Calculated properties

Compound & Symmetry & Method & Cell volume per atom [A^3/atom] & expt. \\
\hline
Dy2O3 & Ia-3 & SCAN & 14.7 & volume = 15.01 Å³/atom (diffraction) \\
TlCl & Pm-3m & revPBE & 32.1 & volume = 29.68 Å³/atom (diffraction) \\
full-Heusler Ni2HfSn & - & DFT-HSE06 & 15.1 & volume = 15.19 Å³/atom (diffraction) \\
orthorhombic Cr7C3 & - & DFT-HSE06 & 11.0 & volume = 9.63 Å³/atom (diffraction) \\